Calculated properties

Sn2Ga2O7 (I4/m, no. 87) | r2SCAN meta-GGA | mass per unit volume 6.04 g/cm^3 | formation energy ΔE_cp relative to the most competing phases 19 meV per atom | atomisation energy per atom 4.87 eV atom⁻¹
CdTe2 (Pbca, no. 61) | HSE06 hybrid DFT | theoretical electronic band gap 0.97 eV; vs experimental value: CdTe2 (Pa-3): band gap = 1.08 eV (film, indirect gap)
Bi2O6S (C2/c, no. 15), (001) facet | r2SCAN meta-GGA | γ_surf 0.44 J m⁻²
TlYSe4 (I4/mcm), (001) surface | r2SCAN+rVV10 | E_vac − E_VBM 3.64 eV
Ir3Mg2Sb (P-3m1, no. 164), (11-20) facet | r2SCAN meta-GGA | WF 4.55 eV
Co2CaSi2 (I4/mmm, no. 139) | DFT (PBEsol) | average volume per atom 14.5 Å^3/atom
KSrBi (Pnma), temperature: 300 | r2SCAN+rVV10 | lattice thermal conductivity κ_L in the c direction at 300 K from the phonon BTE with the r2SCAN functional 1.03 W/mK
Zr4Mo4Re3Ru (P3m1) | r2SCAN meta-GGA | net magnetic moment μ 0.00 μ_B/atom
Fe2Lu2LiNaH12 (P-4m2, no. 115), temperature: 300 | Boltzmann equation in PET-MAD, on a structure that the potential relaxed and DFT didn't | relative coherence contribution to the lattice thermal conductivity at 300 K (BTE, machine-learned potential) 4.00 % | four-phonon scattering fraction for heat-carrying phonons at 300 K (BTE, MLIP) 9.0 % | Λ_50 at 300 K (phonon BTE, MLIP) 31.5 nm | a-axis lattice thermal conductivity at 300 K (BTE, machine-learned potential) 5.29 W/mK | b-axis lattice thermal conductivity at 300 K (machine-learned interatomic potential, phonon BTE) 5.29 W/mK | phonon thermal conductivity along the c axis at 300 K from the BTE with an ML potential 4.74 W/mK
KSi3As3 (Cmc21, no. 36) | r2SCAN+rVV10 | mass per unit volume 3.23 g/cm^3 | formation energy ΔE_cp relative to the most competing phases 23 meV per atom | atomisation energy per atom 3.81 eV atom⁻¹
Fe4B6O13 (I-42m, no. 121) | r2SCAN+U | min. optical phonon freq. 118 cm^-1
Fe3O4 (P41, no. 76) | r2SCAN+U with independent particles and r2SCAN+U's gap, where absorption reaches 1 per μm (remark: by direct transitions alone, 0.10 eV above the indirect gap) | E(α = 1 μm⁻¹) 1.16 eV
TaAl2LiN4 (Pmn21, no. 31) | r2SCAN meta-GGA | mass per unit volume 5.40 g/cm^3 | formation energy ΔE_cp relative to the most competing phases 89 meV per atom | atomisation energy per atom 5.85 eV atom⁻¹
RbNi2P2 (C2/m) | r2SCAN meta-GGA | net magnetic moment μ 0.00 μ_B/atom
Re2MoOsO12 (P4/mmm, no. 123) | r2SCAN meta-GGA | E_f -1.66 eV atom⁻¹
Cu2AgLaCa2O6 (P4/mmm, no. 123) | r2SCAN meta-GGA | spectral width of the transparent region above the lowest plasmon frequency 0.26 eV | photon-energy span of the hyperbolic band 1.63 eV | C*_ab 20 | L* value 42 | a* value 18 | b* color value (+ yellow, − blue) -9
ZnLu2S4 (P63mc, no. 186) | r2SCAN meta-GGA | G-modulus 35 GPa | Young modulus 91 GPa
NaN3 (C2/m, no. 12) | an optimally tuned hybrid (PBE-based) | theoretical lowest direct band gap minus fundamental band gap from the optimally tuned hybrid 0.48 eV | tuned short-range Fock exchange fraction α 44.6 % | position variance ⟨r²⟩ − ⟨r⟩² of the tuning Wannier function 2.34 Å²
Zn3GaSbTe3 (Pmm2) | HSE06 hybrid DFT | theoretical electronic band gap 1.61 eV
Bi2La (C2/m, no. 12) | r2SCAN meta-GGA | G-modulus 24 GPa | Young modulus 62 GPa
RuOs3Ge4 (R3) | r2SCAN+rVV10 | average volume per atom 14.5 Å^3/atom
TiCdO3 (Pnma, no. 62) | Meep, on r2SCAN with the gap of HSE06 | polarization extinction ratio (PER) of the wire grid at 248 nm 35.0 dB | transmission of the wire grid at 248 nm 36 %
ZnCdSi2As4 (I-4, no. 82) | HSE06 with spin-orbit coupling | E_g,dir − E_g (HSE06+SOC) 0.00 eV | SOC-induced band gap narrowing (HSE06) 0.07 eV
Nb4C3N (Pm-3m, no. 221) | r2SCAN meta-GGA | compression modulus 316 GPa
Fe8K5S10 (I4/m, no. 87), double counting: following, bands: r2scan, kelvin: 600 | r2SCAN+DMFT at 600 K | resistivity change with the assumed scattering rate scaled by 0.1 0.00 % | DMFT power factor in the paramagnetic state at 600 K 0.5 μW/(cm K²) | κ_el (DMFT, PM phase, T = 600 K) 1.0 W/mK
AgTe (P-3m1, no. 164) | r2SCAN+rVV10 | compression modulus 29 GPa
Ba4Mg2B3C9O15N9 (R3) | HSE06 hybrid DFT | net magnetic moment μ 0.00 μ_B/atom
GaHfNbO6 (I-4), gap: HSE06, wavelength: 196, period: 102, width: 30, height: 152 | Meep, on r2SCAN with the gap of HSE06 | transmission of the wire grid at 196 nm 29 %
YN (F-43m, no. 216), wavelength: 266, thickness: 1000, diameter: 30, bias: 2, gap: HSE06, bands: semilocal | a photodiode's simulation (drift-diffusion, with HSE06's gap and AMSET on r2SCAN's bands) | photodiode f_3dB 8.69 GHz | quantum efficiency under 266 nm illumination 100 % | efficiency-bandwidth product 8.69 GHz | J_sat 844.6 A/cm²
Be2Ir2Ba (I4/mmm, no. 139) | DFT (PBEsol) | E_f -0.30 eV atom⁻¹
BeSrI4 (Pnma, no. 62) | r2SCAN meta-GGA | mass per unit volume 4.03 g/cm^3 | formation energy ΔE_cp relative to the most competing phases 45 meV per atom | atomisation energy per atom 3.03 eV atom⁻¹
PtPd2Cu3O6 (Pmna, no. 53), temperature: 300 | Boltzmann equation in r2SCAN | average phonon linewidth-to-frequency ratio at 300 K from the Boltzmann transport equation with r2SCAN 0.54 % | proportion of κ_L due to wave-like phonon tunnelling at 300 K (Boltzmann equation, r2SCAN) 1.05 %